{"formula": "ThMnN3", "sg": "Pm-3m, No. 221", "xc": "r2SCAN", "calculated bandgap [eV]": 0.00}
{"formula": "InDy2Ge2", "sg": "P4/mbm, No. 127", "xc": "r2SCAN", "enthalpy of formation [eV per atom]": -0.81}
{"formula": "Bi4K2O9", "sg": "Cm, No. 8", "xc": "the learned potential PET-MAD, at its own relaxed structure and not DFT's", "relaxed volume (MLIP only) [Å3/atom]": 15.87, "formation energy after relaxation with a machine-learned potential only [eV per atom]": -1.256, "energy above hull (E_hull) from relaxation with only a machine learning interatomic potential [meV/atom]": 35}
{"formula": "Ga4Re", "sg": "P4/mmm, No. 123", "xc": "r2SCAN", "net spin moment [μB/atom]": 0.00}
{"formula": "AgF2", "sg": "Cmce, No. 64", "xc": "r2SCAN", "average volume per atom [Å3/atom]": 13.9, "observed": "AgF2 (Pbca): volume 13.59 Å³/atom (diffraction)"}
{"formula": "K3AuGe4", "sg": "Pmmn", "xc": "r2SCAN", "enthalpy of formation [eV per atom]": -0.32}
{"formula": "ReMo", "sg": "Pm-3m, No. 221", "xc": "PBE", "K0 [GPa]": 309}
{"formula": "Ni2LiO4", "sg": "P2/m, No. 10", "xc": "r2SCAN", "remark": "the magnetic order is undecided", "net spin moment [μB/atom]": 0.14}